First-principles data

AlRhLi2 (F-43m, #216), [110] axis strained uniaxially by +2.4%; r²SCAN; computed energy band gap: 0.00 eV
Ge3TiO8 (Cmmm, #65); GW (G0W0@PBE); computed energy band gap: 1.19 eV
Al4GaInAs6 (C222, #21), biaxially strained by +2.4% in the (001) plane, cell otherwise fixed; HSE06@PBE; computed energy band gap: 1.52 eV
ordered Hf0.4Zr0.2Ti0.4N (Imm2, #44); PBE; computed energy band gap: 0.00 eV
Ba2CaWO6 (barium calcium tungsten oxide) (I4/m, #87); PBE; computed energy band gap: 2.81 eV; vs experiment: band gap 3.6 eV (powder, diffuse reflectance)
hexagonal boron nitride, [0001] axis strained uniaxially by -1.6%; rev-vdW-DF2; computed energy band gap: 3.40 eV; vs experiment: unstrained BN (hexagonal, P63/mmc): band gap 6.4 eV (approximate)
BiAgNCl (R3m, #160); HSE06@PBE; computed energy band gap: 1.38 eV
SiO2 (silicon(IV) oxide) (C2/c, #15), [100] axis strained uniaxially by -2.25%; PW91; computed energy band gap: 5.91 eV; vs experiment: unstrained SiO2 (amorphous, fused silica): band gap 9.0 eV (298 K)
BiAgCs2F6 (Fm-3m, #225); HSE06; computed energy band gap: 4.25 eV
ordered Mg0.5Cd0.5Se (R3m, #160), at the lattice parameters of MgZnSe2; RPBE; computed energy band gap: 1.67 eV
BiPd (Cmc21); PBE; computed energy band gap: 0.00 eV; vs experiment: band gap 0 eV (orthorhombic, a metal, no gap)
PtFeB2 (Amm2, #38); PBE; computed energy band gap: 0.00 eV
YScInN3 (P3m1); r²SCAN+rVV10; computed energy band gap: 1.52 eV
FeCr3Si4 (R3, #146); RPBE; computed energy band gap: 0.00 eV
Al2AsSb (F-43m); HSE06@PBE; computed energy band gap: 1.15 eV
BaSrZr2O6 (Amm2), -1% biaxial strain in the (001) plane; PBE; computed energy band gap: 3.35 eV